Te_I in Cl2INa3 [P-3m1] (1 in 4) was studied in PBEsol0 (remark: doubtful), where its total magnetization of the cell equals 1 μB.

Within DFT-PBEsol, a (11-20) slab of AlAs3GaIn [P3m1] (8.1 Å film) is found to have an ionisation energy of 5.10 eV.

Within PET-OMat-S (machine-learned potential), rock salt CSi [Fm-3m] is found to have a V/N of 8.4 Å³/atom. Experiment gives CSi (24-layer polytype, R3m) a volume of 10.37 Å³/atom (diffraction).

Within DFT-PBE, As_Cu⁰ in AsCuSiZr [P4/nmm] (32-atom cell, from the pure elements) (remark: doubtful: it includes the strain energy of another functional's geometry) is found to have a defect formation enthalpy ΔHf of 2.72 eV.

A (001) slab of N5Ti4V [Immm] (22.2 Å film) was studied in DFT-PBEsol, where its surface formation energy equals 3.00 J m⁻².

Al5BN6 [P-62m] was studied in rev-vdW-DF2, where its heat of formation equals -1.03 eV atom⁻¹.

Within DFT-r2SCAN, BAlN2 [Pmn21] is found to have a theoretical E_gap of 4.78 eV.

Within DFT-r2SCAN, S3SnSr [Pnma] is found to have a cell length a of 8.339 angstrom, a lattice parameter b of 3.888 angstrom and a lattice parameter c of 14.18 angstrom.

ordered Sc0.6In0.4N [Immm] was studied in DFT-PBEsol, where its hole effective mass mh* harmonically averaged over directions equals 0.439 m₀, its VRH shear modulus G equals 122.0 GPa, its Hill-averaged Young's modulus equals 303.9 GPa, its Hill-averaged Poisson ratio equals 0.246 and its polycrystalline longitudinal elastic wave velocity vl equals 7.678 km s⁻¹.

TiV3O8 [Cmmm] was studied in DFT-PBE, where its cell length a equals 6.487 angstrom, its lattice parameter b equals 6.521 angstrom and its lattice parameter c equals 5.749 angstrom.

Within DFT-PBEsol, a (11-20) slab of ordered Mg0.25Cd0.75Te [R3m] (4.6 Å film) is found to have a theoretical smallest direct gap of 2.183 eV.

Within SCAN, the (100) surface of Cd2Sn3O8 [C2/m] (10.6 Å film) (remark: doubtful: it includes the strain energy of another functional's geometry) is found to have a surface formation energy of 0.63 J m⁻².

Within Stillinger-Weber (force field), ordered Zn0.5Cd0.25Hg0.25Se [P-42m] is found to have a V/N of 25.2 Å³/atom.

ordered PdTe0.5Se1.5 [P2_1] was studied in DFT-PBE, where its B0 equals 20 GPa.

Within CHGNet 0.3.0 (machine-learned potential), a (11-20) slab of HfN2Ta [P-6m2] (7.5 Å film) is found to have a surface formation energy of 1.09 J m⁻².

Al2CdHfO6 [P-3m1] was studied in MACE-MPA-0 (machine-learned potential), where its heat of formation equals -2.76 eV atom⁻¹.

V_H⁰ (site 2 of 2) in As3H2NaO9 [P-1] (30-atom cell, from the pure elements) was studied in DFT-PBEsol, where its defect formation enthalpy ΔHf equals 3.40 eV.

Within PW91, ordered Al1.5Ga0.5BP3 [Pm] is found to have an effective mass of electrons of 0.40 m₀.

Within DFT-PBE, a (11-20) slab of CGe2Sn3 [P3m1] (6.1 Å film) (remark: doubtful: it includes the strain energy of another functional's geometry) is found to have a surface formation energy of 0.31 J m⁻².

A neutral Zn vacancy (site 4 of 4) in MgZn4S4Se [Cm] (30-atom cell) was studied in DFT-PBEsol (remark: doubtful: the moment doesn't fit the electron count, so bands are partly filled on this k-mesh), where its total magnetization of the cell equals 0.853 μB and its largest local magnetic moment (spin contribution) equals 0.113 μB.

Within revPBE, As substituting for Te (site 3 of 5) in Cd3Mn2Te5 [Cm] (1 in 15) is found to have a total magnetization of the cell of 29 μB and a largest local magnetic moment (spin contribution) of 4.761 μB.

A (100) slab of CaGe2Mn2 [I4/mmm] (7.9 Å film) was studied in DFT-PBEsol, where its net magnetization equals 0.90 Bohr magnetons per atom.

Within DFT-PBEsol, the (110) surface of NbP [I41md] (7.0 Å film) is found to have a WF of 3.99 eV.

ordered Al0.5In0.5As0.25Sb0.75 [Amm2] was studied in DFT-r2SCAN, where its VRH shear modulus G equals 28.49 GPa, its Hill-averaged Young's modulus equals 72.38 GPa, its frequency of the highest optical mode at Γ in the computed cell equals 321.8 cm⁻¹, its Hill-averaged Poisson ratio equals 0.270, its HV (empirical estimate) equals 4.301 GPa and its polycrystalline longitudinal elastic wave velocity vl equals 4.282 km s⁻¹.